Calculated properties

Calculations on copper indium disulfide in Pna2$_{1}$ with DFT (LDA) (remark: doubtful: the gap is so narrow that the bands may be inverted) yield a m$_{e}$* of 0.06 m0. Experimentally, CuInS2 (I-42d) has an electron mass of 0.16 m_e.

With EV93, we obtain for the (11$\bar{2}$0) face of ordered Mg$_{0.4}$Zn$_{0.6}$Se$_{0.4}$Te$_{0.6}$ in R3m (4.3 Å thick layer) a VBM depth below vacuum of 5.16 eV.